Calculated properties

We ran DFT (r2SCAN) on CuHf5Sn3 [No. 193] (pressure: 4 GPa) and found that its DOS near E_F (about ±0.4 eV) is 0.653 states/eV per atom.
We ran DFT (PBEsol) on IrO5W [No. 38] (biaxially strained by -1.6% in the (001) plane) and found that its theoretical bandgap is 0.00 eV.
We ran DFT (PBE) on O3RuTi [No. 161] (-1% uniaxial strain parallel to [0001]) and found that its theoretical smallest direct gap is 0.537 eV.
We ran DFT (PBE) on FeNiSiV [No. 119] (pressure: 4 GPa) and found that its DOS near E_F (about ±0.4 eV) is 0.996 states/eV per atom and its highest spin magnetic moment among all atomic sites is 1.100 μ_B.
When NbO6TaZr [No. 156] is calculated with BLYP, the theoretical bandgap is 0.00 eV.
When WP2 [C2/m] (+2% uniaxial strain along [001]) is calculated with optB88-vdW, the theoretical bandgap is 0.00 eV. Measurements on unstrained WP2 (Cmc21) find a band gap of 0 eV (a metal, no gap).
When ordered In0.5Al0.5Sb [No. 8] (biaxially strained by -1.5% in the (010) plane) is calculated with PET-MAD-S 1.6 (machine-learned potential), the strain energy is 4.334 meV atom⁻¹ and the mean biaxial stress (tension positive) is -1.423 GPa.
We ran SevenNet-l3i5 (machine-learned potential) on In4SbAs3 [Cmmm] (remark: without LO-TO splitting) and found that its ω_max(Γ) is 126 1/cm.
When BNi3 [No. 62] (pressure: 12 GPa) is calculated with WC, the DOS near E_F (about ±0.4 eV) is 0.840 states/eV per atom.
We ran DFT (PBEsol) on ordered In0.25Ga0.75Sb [No. 115] (ordered P-4m2 structure) and found that its V/N is 30.0 Å3/atom.
We ran r2SCAN+D3(BJ) on Al3N2P [Amm2] (remark: doubtful) and found that its directionally averaged hole effective mass (harmonic mean) is 0.485 m₀.
We ran PET-MAD-S 1.6 (machine-learned potential) on C3Ge5 [No. 8] (biaxially strained by -1.5% in the (001) plane) and found that its V/N is 14.2 Å3/atom.